Calculated properties

When Al3GaN4 (alloy, P63mc) is measured, the band gap is 5.2 eV (film, doped, 295 K, photoluminescence).
Task: estimate the hybrid DFT (HSE06) result for a neutral Al vacancy (site 2 of 3) in Al3GaN4 [No. 156] (supercell of 32 atoms).
Answer: calculated maximum gap around the Fermi energy 1.407 eV, calculated E_LUMO − E_HOMO 0.999 eV, net spin magnetization integrated over the cell 3 Bohr magnetons and max. atomic spin moment ms 0.546 Bohr magnetons

Q: What does vdW-DF2 give for the (010) surface of CaCdS2O8 [Amm2] (3.5 Å film)?
A: The electron affinity (EA) is 4.42 eV.

Task: estimate the PBE+D3(BJ) result for a Cd substitutional on In (next to 3 As and 1 Sb) in AlIn2As2Sb [No. 156] (doped with 12.5% cadmium).
Answer: calculated E_LUMO − E_HOMO 0.000 eV

Task: estimate the HSE03 result for a 2D form of InSbSeTe2 [No. 160] (1L).
Answer: calculated lowest direct bandgap 1.024 eV

Task: estimate the DFT (r2SCAN) result for the (100) surface of Th2CoN3 [Immm] (7.0 Å film).
Answer: near-Fermi-level density of states (DOS, window half-width ≈ 0.2 eV) 0.255 states/eV per atom and spin polarization near the Fermi level -2.72 %

Task: estimate the DFT-LDA result for an In substitutional on Ge in Ge2SiN4 [No. 122] (1 in every 8 substituted).
Answer: net spin magnetization integrated over the cell 1 Bohr magnetons and max. atomic spin moment ms 0.062 Bohr magnetons

Task: estimate the SCAN result for an In substitutional on Ge in GeSiO4 [No. 65] (1 in every 4 substituted).
Answer: calculated maximum gap around the Fermi energy 3.569 eV and calculated E_LUMO − E_HOMO 0.000 eV

Task: estimate the DFT (PBEsol) result for Zr2PbBaO6 [No. 123] (remark: doubtful).
Answer: CBM effective mass 0.70 mₑ

Q: What does DFT (PBEsol) give for the (101) facet of β-Zn2BaAs2 (3.9 Å thick)?
A: The γ_surf is 0.63 J/m^2.

Q: What does DFT (PBEsol) give for a neutral In-on-Mg antisite defect (next to 2 In and 10 Mg) in InMg5 [No. 189] (supercell of 36 atoms)?
A: The near-Fermi-level density of states (DOS, window half-width ≈ 0.4 eV) is 0.390 states/eV per atom.

Q: What does rVV10 give for Sb6SSe4Te4 [No. 8]?
A: The average volume per atom is 30.6 Å^3/atom.

Task: estimate the rigid-ion Morse (force field) result for the (100) facet of SnTiSrBaO6 [No. 82] (11.3 Å thick) (remark: doubtful).
Answer: γ_surf 1.77 J/m^2

Experimentally, SnO2 (P42/mnm) has a band gap of 3.6 eV (n-type).
Task: estimate the DFT (r2SCAN) result for cassiterite (tin(IV) oxide).
Answer: calculated band gap 1.61 eV

Q: What does DFT (PBEsol) give for the (11-20) facet of Sn2CuAu [No. 187] (6.5 Å thick) (remark: doubtful: it includes the strain energy of another functional's geometry)?
A: The γ_surf is 1.01 J/m^2.

Q: What does r²SCAN+rVV10 give for the (110) surface of TiAu4 [I4/m] (13.7 Å film) (remark: doubtful: it includes the strain energy of another functional's geometry)?
A: The γ_surf is 1.59 J/m^2.

Q: What does DFT (PBE) give for a (100) surface slab of MoTiSi2 (~8 Å thick, indexed on the ordered crystal's axes, outermost Ti replaced by Ta)?
A: The near-Fermi-level density of states (DOS, window half-width ≈ 0.2 eV) is 0.601 states/eV per atom.

Task: estimate the SevenNet-l3i5 (machine-learned potential) result for the (010) facet of HfGeN2O [No. 9] (9.3 Å thick).
Answer: γ_surf 1.21 J/m^2

Q: What does PET-MAD-S 1.6 (machine-learned potential) give for Si7Ge3CSn3 [Cm]?
A: The formation energy is 0.20 eV per atom.

Task: estimate the PET-MAD-S 1.6 (machine-learned potential) result for ZrTaNb4N6 [Cm].
Answer: S-wave velocity of the polycrystalline material 4.772 km/s and Debye temperature (elastic) 700.6 K

Q: What does MACE-MPA-0 (machine-learned potential) give for a neutral Sn-on-Cd antisite defect in SnCdSi2O6 [No. 15] (40-atom cell, chemical potentials of the pure elements)?
A: The defect formation enthalpy ΔHf is 0.60 eV.

Task: estimate the DFT (PBEsol) result for YNbO4 [P2/c].
Answer: min. optical phonon freq. at Γ (imag. as negative) 143.3 cm-1

Q: What does DFT (PBE) give for the (001) facet of krutaite (copper diselenide) (6.0 Å thick) (remark: doubtful: it includes the strain energy of another functional's geometry)?
A: The γ_surf is 0.07 J/m^2.

Q: What does DFT (PBE) give for a neutral Zn-on-Cd antisite defect (site 1 of 2) in Zn2CdTe3 [No. 8] (supercell of 36 atoms)?
A: The mean radial displacement of the defect's first coordination shell (positive outward) is -0.141 angstrom and the maximum displacement of a host atom from its unrelaxed position is 0.161 angstrom.

Task: estimate the DFT (r2SCAN) result for an In substitutional on Zn in barium zinc oxysulfide (BaZnOS) [No. 63] (doped with 25% indium).
Answer: lattice parameter a 4.166 angstrom, unit cell dimension b 12.81 angstrom, lattice parameter c 6.139 angstrom, average nearest-neighbor distance at the 2-coordinate dopant site 2.141 angstrom and volumetric strain based on volume per atom 4.841 %

Q: What does DFT (PBEsol) give for GeTiO4 [No. 47]?
A: The average volume per atom is 9.9 Å^3/atom.

Task: estimate the DFT (r2SCAN) result for a Hg substitutional on In in InPd2Sr2 [No. 2] (1 in every 6 substituted).
Answer: near-Fermi-level density of states (DOS, window half-width ≈ 0.4 eV) 0.432 states/eV per atom

Q: What does PBE+D3(BJ) give for an Al substitutional on Ir in iridium ditelluride (IrTe2) [No. 12] (doped with 25% aluminum and biaxially strained by +0.75% in the (11-20) plane)?
A: The near-Fermi-level density of states (DOS, window half-width ≈ 0.4 eV) is 0.514 states/eV per atom.

Q: What does PET-OMat-S (machine-learned potential) give for an In substitutional on Ge (site 2 of 2) in alpha-trigermanium tetranitride (1 in every 12 substituted)?
A: The ΔE_sub is 2.32 eV.

Experimentally, CsHF2 (I4/mcm) has a = 6.14, c = 7.84 Å (α, 313 K).
Task: estimate the DFT (PBE) result for tetragonal cesium hydrogen fluoride.
Answer: lattice parameter a 6.261 angstrom and lattice parameter c 7.905 angstrom

Task: estimate the DFT (PBEsol) result for the (100) facet of PdNiGe2 [No. 31] (5.3 Å thick).
Answer: γ_surf 1.41 J/m^2

Q: What does rigid-ion Morse (force field) give for SnZrSrBaO6 [No. 47]?
A: The Debye temperature (elastic) is 534.9 K.

Task: estimate the DFT (PBEsol) result for an In substitutional on Ge (site 6 of 6) in Sn2Ge3 [No. 8] (1 in every 18 substituted).
Answer: ΔE_sub 0.44 eV